Computed values

Crystal; Symmetry; System; Theory; Remark; Result; experiment
tetragonal BaMoO4; -; -; HSE06; -; "lattice parameter a 5.623 Å; lattice parameter c 12.78 Å; mass density 4.886 g/cm^3; mean distance to the closest neighbouring atom 1.928 Å"; a = 5.62, c = 12.82 Å (scheelite, X-ray diffraction), density = 4.975 g/cm³ (298 K)
ordered In0.5Ga0.5Sb; Cmmm; -; PBEsol; -; "lattice parameter a 6.732 Å; unit-cell edge length b 15.17 Å; lattice parameter c 3.812 Å; mass density 7.305 g/cm^3; mean distance to the closest neighbouring atom 3.124 Å"; -
C6H15N3O7; P21; at a pressure of 3 GPa; r²SCAN+D3(BJ); -; "lattice parameter a 7.155 Å; unit-cell edge length b 5.254 Å; lattice parameter c 12.28 Å; mass density 1.738 g/cm^3; mean distance to the closest neighbouring atom 1.119 Å; shortest bond length from H to its first coordination sphere 1.019 Å"; C6H15N3O7 (P21): a = 7.851, b = 5.441, c = 12.806 Å (X-ray diffraction, on the paper's own axes)
Mg2CdSn3O6 (magnesium cadmium tin oxide); Cm; -; HSE06+D3; -; "lattice parameter a 14.32 Å; unit-cell edge length b 5.404 Å; lattice parameter c 5.426 Å; mass density 4.944 g/cm^3; mean distance to the closest neighbouring atom 2.057 Å; lattice angle β of the conventional cell 101.2 deg"; -
Pt-Al compound Pt2Al3; P-3m1; -; r2SCAN; -; "lattice parameter a 4.210 Å; lattice parameter c 5.186 Å; mass density 9.826 g/cm^3; mean distance to the closest neighbouring atom 2.511 Å; shortest bond length from Pt to its first coordination sphere 2.493 Å; longest Pt bond length in the first coordination shell 2.981 Å"; "a = 4.207, c = 5.173 Å (Ni2Al3 type, powder XRD with LaB6 standard); Pt2Al3 (phase not stated): density = 9.862 g/cm³ (phase stable below 1794 K, X-ray)"
LiCuAl2Se2S2; C2; -; HSE06; -; "lattice parameter a 7.822 Å; unit-cell edge length b 10.65 Å; lattice parameter c 5.523 Å; mass density 3.484 g/cm^3; mean distance to the closest neighbouring atom 2.326 Å; lattice angle β of the conventional cell 134.1 deg"; -
ordered MgZnSi0.5Ge0.5O4; Cm; at a pressure of 12 GPa; PBEsol; -; "lattice parameter a 10.19 Å; unit-cell edge length b 5.747 Å; lattice parameter c 6.165 Å; mass density 4.839 g/cm^3; mean distance to the closest neighbouring atom 1.777 Å; shortest bond length from Mg to its first coordination sphere 1.881 Å"; -
ZrTiN2; C2/m; -4.5% uniaxial strain along [100]; r2SCAN; -; "lattice parameter a 9.917 Å; unit-cell edge length b 3.175 Å; lattice parameter c 5.509 Å; mass density 6.493 g/cm^3; mean distance to the closest neighbouring atom 2.153 Å; shortest bond length from Ti to its first coordination sphere 2.122 Å"; -
Mn-Pd-Ni compound MnPd3Ni12; P4/mmm; -; r2SCAN; -; "lattice parameter a 3.590 Å; lattice parameter c 14.42 Å; mass density 9.639 g/cm^3; mean distance to the closest neighbouring atom 2.527 Å"; -
Ca3In2Ge4 (calcium indium germanide); C2/m; -; r2SCAN; -; "lattice parameter a 12.49 Å; unit-cell edge length b 4.184 Å; lattice parameter c 9.077 Å; mass density 4.850 g/cm^3; mean distance to the closest neighbouring atom 2.778 Å; lattice angle β of the conventional cell 112.5 deg"; -
AgCNSe; Pnnm; -2.4% biaxial strain in the (010) plane; r2SCAN; -; "lattice parameter a 7.095 Å; unit-cell edge length b 11.52 Å; lattice parameter c 4.229 Å; mass density 4.090 g/cm^3; mean distance to the closest neighbouring atom 1.581 Å; shortest bond length from N to its first coordination sphere 1.170 Å"; -
Ca4AgSnN2 (calcium silver tin nitride); Amm2; under uniaxial strain of +2.4% in the [001] direction; r2SCAN; -; "lattice parameter a 4.931 Å; unit-cell edge length b 3.532 Å; lattice parameter c 19.88 Å; mass density 3.979 g/cm^3; mean distance to the closest neighbouring atom 2.491 Å; shortest bond length from Ca to its first coordination sphere 2.387 Å"; -
Pt-Ru compound PtRu; R-3m; -; r2SCAN; -; "lattice parameter a 2.736 Å; lattice parameter c 13.35 Å; mass density 17.05 g/cm^3; mean distance to the closest neighbouring atom 2.729 Å"; -
ordered SnPbSe0.5Te1.5; Cmmm; -; r2SCAN; -; "lattice parameter a 9.022 Å; unit-cell edge length b 12.72 Å; lattice parameter c 4.511 Å; mass density 7.144 g/cm^3; mean distance to the closest neighbouring atom 3.144 Å; shortest bond length from Sn to its first coordination sphere 3.129 Å"; -
CdZnGeSe4; I-4; (001) biaxial strain, ε = -4.5%; HSE06; -; "lattice parameter a 5.296 Å; lattice parameter c 12.39 Å; mass density 5.411 g/cm^3; mean distance to the closest neighbouring atom 2.409 Å; shortest bond length from Ge to its first coordination sphere 2.355 Å; longest Ge bond length in the first coordination shell 2.355 Å"; -
W-Au compound W3Au; Pm-3n; under uniaxial strain of +1.6% in the [111] direction; r2SCAN; -; "lattice parameter a 5.047 Å; mass density 19.34 g/cm^3; mean distance to the closest neighbouring atom 2.598 Å; shortest bond length from Au to its first coordination sphere 2.819 Å; longest Au bond length in the first coordination shell 2.824 Å; average transverse strain -0.668 %"; -
ordered Hf0.8Zr0.2Fe; P4/mmm; -; PBEsol; -; "lattice parameter a 3.110 Å; lattice parameter c 15.55 Å; mass density 11.97 g/cm^3; mean distance to the closest neighbouring atom 2.691 Å"; -
Mg2FeH6 (magnesium iron hydride); Fm-3m; -; r2SCAN; -; "lattice parameter a 6.345 Å; mass density 2.873 g/cm^3; mean distance to the closest neighbouring atom 1.701 Å; shortest bond length from Mg to its first coordination sphere 2.244 Å; longest Mg bond length in the first coordination shell 2.244 Å"; a = 6.447 Å (cubic, powder, diffraction), density = 2.74 g/cm³
Nb-Mn-Rh compound Nb5MnRh4; P4/mmm; -; r2SCAN; -; "lattice parameter a 2.900 Å; lattice parameter c 18.32 Å; mass density 10.04 g/cm^3; mean distance to the closest neighbouring atom 2.727 Å"; -
Ir-In compound IrIn2; Fddd; under uniaxial strain of -1.5% in the [100] direction; r2SCAN; -; "lattice parameter a 5.279 Å; unit-cell edge length b 9.955 Å; lattice parameter c 18.15 Å; mass density 11.75 g/cm^3; mean distance to the closest neighbouring atom 2.724 Å; shortest bond length from In to its first coordination sphere 2.703 Å"; -
Co3ZnMn8O16 (cobalt zinc manganese oxide); P-4m2; -; PBE+U; -; "lattice parameter a 6.218 Å; lattice parameter c 8.069 Å"; -
Sn2Sb3O10; C2/m; -; r2SCAN; doubtful; "lattice parameter a 5.457 Å; unit-cell edge length b 14.50 Å"; -
rock-salt ZnO; -; under uniaxial strain of -1.5% in the [111] direction; HSE06; -; "lattice parameter a 4.265 Å; mass density 6.968 g/cm^3; mean distance to the closest neighbouring atom 2.133 Å; shortest bond length from Zn to its first coordination sphere 2.133 Å; longest Zn bond length in the first coordination shell 2.133 Å; average transverse strain 0.422 %"; "ZnO (rocksalt, Fm-3m): a = 4.275 Å (high-pressure phase, X-ray diffraction); unstrained ZnO (rock salt, Fm-3m): density = 6.91 g/cm³"
VFe8; I4/mmm; -1.5% biaxial strain in the (001) plane; PBEsol; doubtful; "lattice parameter a 8.236 Å; lattice parameter c 2.888 Å; mass density 8.436 g/cm^3; mean distance to the closest neighbouring atom 2.414 Å; shortest bond length from V to its first coordination sphere 2.422 Å; longest V bond length in the first coordination shell 2.422 Å"; -
Y-Zn-Ga compound Y4Zn3Ga; R-3m; at a pressure of 2 GPa; r2SCAN; -; "lattice parameter a 4.992 Å; lattice parameter c 24.51 Å; mass density 5.852 g/cm^3; mean distance to the closest neighbouring atom 3.034 Å; shortest bond length from Y to its first coordination sphere 3.009 Å; longest Y bond length in the first coordination shell 3.120 Å"; -
CuBi2S3F; P21/m; under uniaxial strain of -1% in the [010] direction; PBEsol; -; "lattice parameter a 7.309 Å; unit-cell edge length b 3.852 Å; lattice parameter c 10.11 Å; mass density 7.270 g/cm^3; mean distance to the closest neighbouring atom 2.458 Å; shortest bond length from S to its first coordination sphere 2.354 Å"; -
Hf3SSe3Te2; Cm; (100) biaxial strain, ε = +1.6%; r²SCAN+D3(BJ); -; "lattice parameter a 14.11 Å; unit-cell edge length b 3.866 Å; lattice parameter c 9.462 Å; mass density 7.195 g/cm^3; mean distance to the closest neighbouring atom 2.663 Å; shortest bond length from S to its first coordination sphere 2.515 Å"; -
Co2Cu5Al; R-3m; -0.75% uniaxial strain along [0001]; PBEsol; -; "lattice parameter a 2.543 Å; lattice parameter c 49.11 Å; mass density 8.380 g/cm^3; mean distance to the closest neighbouring atom 2.504 Å; shortest bond length from Cu to its first coordination sphere 2.490 Å; longest Cu bond length in the first coordination shell 2.564 Å"; -
UNCl; P4/nmm; -; PBEsol; -; "lattice parameter a 3.812 Å; lattice parameter c 6.967 Å; mass density 9.433 g/cm^3; mean distance to the closest neighbouring atom 2.504 Å"; a = 3.979, c = 6.811 Å (diffraction)
CsZnInCl6 (cesium zinc indium chloride); P312; -; PBEsol; -; "lattice parameter a 6.439 Å; lattice parameter c 7.737 Å; mass density 3.143 g/cm^3; mean distance to the closest neighbouring atom 2.567 Å"; -
Mn-Co-Al compound Mn2Co3Al; Cmmm; -; PBEsol; -; "lattice parameter a 3.952 Å; unit-cell edge length b 11.87 Å; lattice parameter c 2.842 Å; mass density 7.816 g/cm^3; mean distance to the closest neighbouring atom 2.421 Å"; -
InSbSe2Te; P3m1; -; r²SCAN+D3(BJ); -; "lattice parameter a 4.066 Å; lattice parameter c 9.812 Å; mass density 6.173 g/cm^3; mean distance to the closest neighbouring atom 2.836 Å"; -